Q: What does r2SCAN+rVV10 give for trigonal Ge$_2$As$_2$Te$_5$ (#164) (-1.5% axial strain in the [11$\bar{2}$0] direction)?
A: The computed E$_{gap}$ is 0.23 eV.

Task: estimate the B1WC result for monoclinic SnCl$_2$ (#11).
Answer: computed E$_{gap}$ 3.88 eV
Experimentally, SnCl2 (Pnma) has a band gap of 3.9 eV.

Q: What does HSE06 give for monoclinic YAcNa$_2$Te$_4$ (#10)?
A: The computed E$_{gap}$ is 2.13 eV.

Q: What does WC give for hexagonal ordered ScTe$_{0.5}$S$_{0.5}$ (#194)?
A: The computed E$_{gap}$ is 0.00 eV.

Task: estimate the r2SCAN result for trigonal ZnCd$_5$Se$_3$Te$_3$ (#156).
Answer: computed E$_{gap}$ 0.72 eV

Q: What does HSEsol give for trigonal ReVP$_2$ (#164)?
A: The computed E$_{gap}$ is 0.00 eV.

Q: What does HSE06+D3(BJ) give for triclinic SeAt (#2)?
A: The computed E$_{gap}$ is 1.46 eV.

Q: What does DD-PBE0 give for BaSrInAsO6 (F-43m)?
A: The computed E$_{gap}$ is 2.49 eV.

Q: What does HSE06 give for rhombohedral AlNi$_2$Fe$_2$ (#166)?
A: The computed E$_{gap}$ is 0.00 eV.

Task: estimate the MS2 result for YAgCuSi2 (I-4m2).
Answer: computed E$_{gap}$ 0.00 eV

Q: What does r2SCANh give for orthorhombic PdP$_2$O$_6$ (#53) (+1.5% axial strain in the [100] direction)?
A: The computed E$_{gap}$ is 3.27 eV.

Task: estimate the HSE06 result for CrIrAu2 (P4/mmm).
Answer: computed E$_{gap}$ 0.00 eV

Q: What does PBEsol+DMFT give for monoclinic FeC$_2$N$_2$SeS (#8) (remark: not the ground state)?
A: The computed E$_{gap}$ is 1.89 eV.

Task: estimate the r2SCAN result for tetragonal ordered GaSb$_{0.375}$As$_{0.625}$ (#119).
Answer: computed E$_{gap}$ 0.17 eV

Q: What does PBEsol give for tetragonal Al$_2$Ru (#139) (+0.75% axial strain in the [001] direction)?
A: The computed E$_{gap}$ is 0.00 eV.
In the lab, unstrained Al2Ru (Fddd) shows a band gap of 0.3 eV (polycrystal, 95% dense, Arrhenius fit of resistivity above 500 K).

Task: estimate the rVV10 result for orthorhombic GaInTe$_3$ (#36) (remark: doubtful: the gap is so narrow that the bands may be crossed or inverted).
Answer: computed E$_{gap}$ 0.04 eV

Q: What does MGGAC give for chalcopyrite ZnSiSb$_2$?
A: The computed E$_{gap}$ is 1.26 eV.

Task: estimate the r2SCAN+SOC result for tetragonal InBaSr$_2$ (#99).
Answer: computed E$_{gap}$ 0.00 eV

Q: What does HSE06 give for monoclinic ordered Cs$_{0.5}$Rb$_{0.5}$AsF$_4$ (#5)?
A: The computed E$_{gap}$ is 6.20 eV.

Task: estimate the HSE06 result for Cr1 Mo1 V2 (Fm-3m) (-0.75% strain applied along the [110] axis).
Answer: computed E$_{gap}$ 0.00 eV

Q: What does WC give for tetragonal ZrSrO$_2$Se (#99)?
A: The computed E$_{gap}$ is 2.26 eV.

Task: estimate the HSE06 result for BaSrGa4O8 (F-43m).
Answer: computed E$_{gap}$ 3.21 eV

Task: estimate the r2SCAN result for hexagonal AlRuZr$_4$N$_2$ (#187).
Answer: computed E$_{gap}$ 0.00 eV

Task: estimate the HSE06+D3(BJ) result for 2H-TaSe$_2$ (-0.8% axial strain in the [1$\bar{1}$00] direction).
Answer: computed E$_{gap}$ 0.00 eV
Experimentally, unstrained TaSe2 (2H, P63/mmc) has a band gap of 0 eV (a metal, no gap).

Q: What does HSE06 give for tetragonal Rh$_3$Ru (#139)?
A: The computed E$_{gap}$ is 0.00 eV.

Task: estimate the DD-RSH-CAM result for orthorhombic AgLuBaSe$_3$ (#63).
Answer: computed E$_{gap}$ 2.57 eV

Q: What does DD-r2SCANH give for orthorhombic YSeI (#59)?
A: The computed E$_{gap}$ is 3.90 eV.

Q: What does HSE06 give for rhombohedral HfKTe$_2$ (#160)?
A: The computed E$_{gap}$ is 0.00 eV.

Task: estimate the DD-r2SCANH result for monoclinic Mg$_3$RbCsSiAs$_4$ (#3).
Answer: computed E$_{gap}$ 2.19 eV

Task: estimate the HSE06 result for tetragonal WZn$_2$MgP$_4$ (#121).
Answer: computed E$_{gap}$ 0.00 eV

Task: estimate the r2SCAN0 result for TlSnI₃ (R3̄, rhombohedral).
Answer: computed E$_{gap}$ 3.29 eV

Task: estimate the HSEsol result for trigonal TiMgTeO$_6$ (#149).
Answer: computed E$_{gap}$ 4.25 eV